Calculated properties

formula, symmetry, method, result, observed
NaCaYCdF8, Pmmm, DFT-HSE06, calculated minimum vertical gap between the valence and conduction bands 7.45 eV, -
Ca4MgAl2Si3O14, P1, DFT-HSE06, calculated minimum vertical gap between the valence and conduction bands 6.39 eV, -
CaCd2P2, P-3m1, DFT-HSE06, calculated minimum vertical gap between the valence and conduction bands 1.60 eV, "band gap 1.58 eV (powder, photoluminescence)"
siliceous ferrierite (SiO2), Immm, DFT-HSE06, calculated minimum vertical gap between the valence and conduction bands 7.48 eV, "SiO2 (P42/mnm): optical gap 8.75 eV (single crystal, 290 K, optical absorption threshold)"
Sc2Si2O7, P21/c, DFT-HSE06, calculated minimum vertical gap between the valence and conduction bands 6.69 eV, -
Rb2Pt(CN)4, Imma, DFT-HSE06, calculated minimum vertical gap between the valence and conduction bands 3.20 eV; calculated E_gap with SO coupling 3.01 eV, -
Ca3AlSb3, Pnma, DFT-HSE06, calculated minimum vertical gap between the valence and conduction bands 0.76 eV, band gap 0.65 eV
ZnWN2, P63/mmc, DFT-HSE06, calculated minimum vertical gap between the valence and conduction bands 2.39 eV, -
Ca2Fe7O11, C2/m, DFT-HSE06, calculated minimum vertical gap between the valence and conduction bands 1.05 eV, -
Ca2CdN2, I4/mmm, DFT-HSE06, calculated minimum vertical gap between the valence and conduction bands 1.72 eV; calculated E_gap with SO coupling 0.86 eV, -
CaFe3Si4O12, C2, r²SCAN+U, calculated minimum vertical gap between the valence and conduction bands 2.57 eV, -
Ag4SiO4, P42/n, DFT-HSE06, calculated minimum vertical gap between the valence and conduction bands 2.41 eV, -